First-principles data

Compound & Space group & System & Functional & Remark & Result & lab value \\
\hline
La$_{6}$ZnIn$_{5}$ & Cmmm & - & GGA-PBEsol & - & lattice parameter a 5.463 Å; b lattice parameter 16.40 Å; length of lattice vector c 7.745 Å; crystal density 7.050 g/cc; average nearest-neighbor distance ⟨d$_{NN}$⟩ 3.310 Å; minimum atomic pair distance r$_{min}$ 3.277 Å & - \\
Zr$_{3}$TiCo$_{4}$Ni$_{4}$Zn$_{4}$ & I$\bar{4}$2m & - & r²SCAN & - & enthalpy of formation -0.29 eV atom⁻¹ & - \\
Mg$_{2}$ScZn & P4mm & - & LDA & doubtful: it includes the strain energy of another functional's geometry & enthalpy of formation -0.13 eV atom⁻¹ & - \\
GaB$_{3}$N$_{3}$P(11$\bar{2}$0) surface & P3m1 & 4.3 Å thick film & HSE12s & - & E$_{vac}$ − E$_{VBM}$ 5.50 eV & - \\
In$_{4}$Ga$_{2}$P$_{3}$As$_{3}$ & P$\bar{4}$m2 & neutral In vacancy (site 2 of 2), 24-site supercell, all Δμ = 0 relative to the elemental phases & r²SCAN & - & E$_{f}$ 3.86 eV & - \\
YAgSn & - & (10-10) film, thickness: approx. 8 Å & vdW-DF-C09 & - & workfunction 4.39 eV & - \\
VFe$_{2}$SnPb$_{2}$ & Amm2 & - & GGA-PBEsol & - & net magnetic moment μ 0.77 μB per atom & - \\
TaRh$_{3}$ & P6$_{3}$/mmc & - & GGA-PBEsol & - & V/N 14.2 Å^3/atom & TaRh3 (Pm-3m): volume 14.38 Å³/atom (diffraction) \\
FeB & Pnma & (001) surface, 7.9 Å film & r²SCAN & doubtful & workfunction 4.64 eV & FeB (Pnma): work function 3.6 eV \\
SrLa$_{2}$ZrO$_{6}$ & R3 & - & r²SCAN & - & single-crystal elastic constant C33 120.3 GPa; single-crystal elastic constant C44 46.95 GPa; Poisson's ratio ν$_{H}$ in the Hill approximation 0.310; longitudinal wave velocity of the polycrystalline aggregate 5.547 km s⁻¹; transverse wave speed c$_{T}$ in a polycrystalline solid 2.910 km s⁻¹; Debye temperature derived from elastic moduli 384.2 K & - \\
SnSeTe(110) surface & C2/m & 15.1 Å thick film & HSE12s+SOC & - & calculated bandgap energy 0.00 eV & - \\
Na4LiI5 & Immm & - & WC & - & calculated direct gap E$_{g}$,dir 3.745 eV & - \\